Simulation summary

GGA-PBEsol predicts that CaLiZrIn (F-43m, #216) has a formation energy from the elements of -0.04 eV atom⁻¹. r²SCAN gives CaY3Pt4Zn2 (C2, #5) a mean distance between the zinc site and the 4 closest atoms of 2.613 Å. rVV10 gives W4STe7 (P3m1, #156) a Voigt–Reuss–Hill shear modulus of 29.83 GPa, a Hill Young's modulus E_H of 72.62 GPa, an elastic tensor component C11 of 131.1 GPa, an elastic tensor component C12 of 26.26 GPa, an elastic tensor component C13 of 14.64 GPa and an elastic tensor component C33 of 52.22 GPa. rVV10 gives Sn2TiSe6 (C2/m) a formation energy from the elements of -0.51 eV atom⁻¹. PET-MAD-S 1.6+D3(BJ) (machine-learned potential) predicts that Rb2CdZnAs2 (P-6m2, #187) has an atomic volume of 29.5 Å³ per atom. GGA-PBEsol predicts that MgZrAuZn (F-43m, #216) has an incompressibility of 112 GPa. WC gives CaZnAg4 (F-43m, #216) (at the lattice parameters of CaMgAg4) a calculated band gap of 0.00 eV. HSE gives Ba3SiO (Imma, #74) (at a pressure of 4.5 GPa) a calculated band gap of 0.25 eV. Experiment gives Ba3SiO (orthorhombic inverse perovskite, Pnma) at ambient pressure a band gap of 0.62 eV (ceramic, 300 K, diffuse reflectance).